First-principles data

According to PET-OMAD-S (machine-learned potential), Li2TaNbO6 (space group R3) has an alloy formation enthalpy from the R$\bar{3}$ parent compounds LiNbO$_{3}$ and LiTaO$_{3}$ of 1.603 meV/atom.
According to DFT-PBE, the (11$\bar{2}$0) GaIn$_{2}$AsSb$_{2}$ surface (space group P3m1, no. 156) (slab thickness = 8.8 Å) has an E$_{vac}$ − E$_{CBM}$ of 3.9 eV.
According to DFT-PBEsol, the (0 0 1) AuTeI surface (space group P2$_{1}$/c, no. 14) (slab thickness = 7.1 Å) has an E$_{vac}$ − E$_{CBM}$ of 4.6 eV.
At the DFT-PBE level, the (11-20) surface of Cu2PBr (space group R3m) (3.6 Å film) shows an average nearest-neighbor distance ⟨d$_{NN}$⟩ of 2.217 angstrom, an extent of the slab's atomic coordinates along the surface normal of 2.604 angstrom and a minimum atomic pair distance r$_{min}$ of 2.140 angstrom.
At the DFT-PBEsol level, ZrCe$_{2}$S$_{6}$ (space group P$\bar{3}$m1, no. 164) shows a cell parameter a of 4.591 angstrom and a length of lattice vector c of 10.59 angstrom.
At the DFT-PBEsol level, a two-dimensional crystal of ordered W$_{0.5}$Mo$_{0.5}$SSe (space group Cm, no. 8) (2 monolayers) shows a m$_{h}$* (harmonic average over directions) of 1.062 m_0.
According to DFT-PBE, a neutral missing Hf atom in a sheet of HfO$_{2}$ (36-atom supercell) has a WF of 8.0 eV.
According to DFT (LDA), Si$_{8}$Ge$_{3}$C$_{5}$ (space group I$\bar{4}$m2, no. 119) has a N(E) within ~0.4 eV of E$_{F}$ of 0.163 states/eV per atom.
At the DFT-PBEsol level, a neutral missing Si atom in MnP-type PtSi (32-atom supercell) shows an average outward displacement of the defect's nearest neighbors of -0.007 angstrom and a maximum host-atom displacement Δr$_{max}$ of 0.159 angstrom.
At the DFT (LDA) level, the (1 0 0) OsS$_{2}$ surface (space group Pnnm, no. 58) (slab thickness = 18.0 Å) shows a WF of 5.2 eV.
At the DFT-PBEsol level, the (1 1 1) vacancy-ordered double perovskite PdRb$_{2}$Cl$_{6}$ surface (slab thickness = 17.1 Å) shows an E$_{vac}$ − E$_{CBM}$ of 5.4 eV.
According to DFT-PBEsol, the (1 0 0) Si$_{5}$C$_{3}$Ge$_{2}$ surface (space group C2, no. 5) (slab thickness = 7.6 Å) has an E$_{vac}$ − E$_{CBM}$ of 4.3 eV.
According to HSE03, a sheet of CrCl3 (space group C2/m) (2 layers) has an E$_{vac}$ − E$_{CBM}$ of 4.6 eV.
At the DFT (r2SCAN) level, a neutral native C interstitial in Zr$_{3}$HfCN$_{3}$ (space group R3m, no. 160) (32-atom supercell) shows a maximum host-atom displacement Δr$_{max}$ of 0.350 angstrom.
At the optB88-vdW level, a sheet of HfZr3S2Se4Te2 (remark: doubtful: it includes the strain energy of another functional's geometry) shows an alloy formation energy referenced to the corresponding Hf$_{2}$SSe$_{2}$Te and Zr$_{2}$SSe$_{2}$Te sheets of -1.350 meV/atom.
According to DFT (LDA), the (1 1 0) Al$_{2}$PtRh surface (space group P4/mmm, no. 123) (slab thickness = 4.4 Å) has a WF of 5.0 eV.
At the HSE03 level, a two-dimensional crystal of CrCoS$_{2}$Br$_{2}$ (space group Pmm2, no. 25) (1L) shows a largest local spin magnetic moment μ$_{spin}$ of 2.806 Bohr magnetons.
According to GW (G0W0@PBE), BaSrTi2O6 (space group Fm-3m) has a theoretical band gap E$_{g}$ of 3.2 eV. When Ba0.5Sr0.5TiO3 (alloy, Pm-3m) is measured, the optical gap is 3.05 eV (film, spin-coated at 5500 rpm on Si(100), annealed 850 C, reflectance Tauc plot).
According to DFT-PBEsol, the (0 1 0) FeB-type NiY surface (space group Pnma, no. 62) (slab thickness = 4.1 Å) (remark: doubtful) has a WF of 3.2 eV.
According to PET-OMat-S+D3(BJ) (machine-learned potential), a neutral Bi-on-Sb antisite (next to 1 Se and 5 Te) in Bi2Sb2SeTe5 (space group P1) (30-atom cell, from the pure elements) has an E$_{f}$ of -0.2 eV.
At the RPBE level, Sb on the Ge site (site 1 of 6) in Sn$_{5}$SiGe$_{6}$ (space group P3m1, no. 156) (5.56% Sb-doped) shows a theoretical energy gap between occupied and unoccupied states of 0.000 eV.
According to DFT (r2SCAN), Ti on the Sc site (site 1 of 2) in ordered Sc$_{0.75}$Al$_{0.25}$N (space group C2/m, no. 12) (8.33% Ti-doped) has a theoretical largest energy gap near the Fermi level of 0.577 eV and a theoretical energy gap between occupied and unoccupied states of 0.000 eV.
At the DFT (LDA) level, a sheet of 3R-MoS2 (space group R3m) (5 layers) (remark: doubtful) shows an E$_{vac}$ − E$_{CBM}$ of 4.6 eV. When MoS2 (P63/mmc) is measured, the electron affinity is 4 eV.
According to PBE+D3(BJ), a two-dimensional crystal of WSSe (space group R3m, no. 160) (2 monolayers) has a theoretical band gap E$_{g}$ of 1.1 eV. Experiment gives WSSe (R3m) an optical gap of 1.77 eV (film, 1 layer, 295 K, micro-photoluminescence peak).
At the DFT-PBE level, a neutral missing O atom (site 2 of 12) in Mn$_{3}$Nb$_{3}$Li$_{4}$Te$_{2}$O$_{16}$ (space group Cm, no. 8) (relative to the pure elements, supercell of 28 atoms) (remark: not the ground state) shows an E$_{f}$ of 3.4 eV.
At the vdW-DF level, Pt2GeSi (space group Pmma) shows a N(E) within ~0.2 eV of E$_{F}$ of 0.183 states/eV per atom.
According to DFT-PBEsol, a two-dimensional crystal of Ga$_{2}$In$_{4}$TeSe$_{5}$ has a valence band maximum below the vacuum level of 5.5 eV.
At the optB88-vdW level, a neutral missing S atom in TiSeS (space group P$\bar{3}$m1, no. 164) (relative to the pure elements, supercell of 24 atoms) (remark: doubtful: it includes the strain energy of another functional's geometry) shows an E$_{f}$ of 3.3 eV.
At the DFT-PBEsol level, a neutral missing Si atom (next to 3 Mo, 5 Si and 2 W) in ordered W$_{0.5}$Mo$_{0.5}$Si$_{2}$ (space group Cmmm, no. 65) (relative to the pure elements, supercell of 36 atoms) shows an E$_{f}$ of 3.1 eV.
At the DFT-PBEsol level, GeSb$_{2}$Se$_{4}$ (space group R$\bar{3}$m, no. 166) (remark: doubtful) shows a N(E) within ~0.2 eV of E$_{F}$ of 0.340 states/eV per atom.
At the DFT (LDA) level, a two-dimensional crystal of Sb$_{2}$Se$_{3}$ (space group Pnma, no. 62) (2 monolayers) shows a valence band maximum below the vacuum level of 5.0 eV. When Sb2Se3 (orthorhombic, Pbnm setting, Pnma) is measured, the ionisation energy is 5.13 eV ((100) face, XPS valence band edge and secondary electron cut-off).
At the DFT (r2SCAN) level, InAlMg$_{5}$ (space group C2/m, no. 12) shows a N(E) within ~0.4 eV of E$_{F}$ of 0.343 states/eV per atom.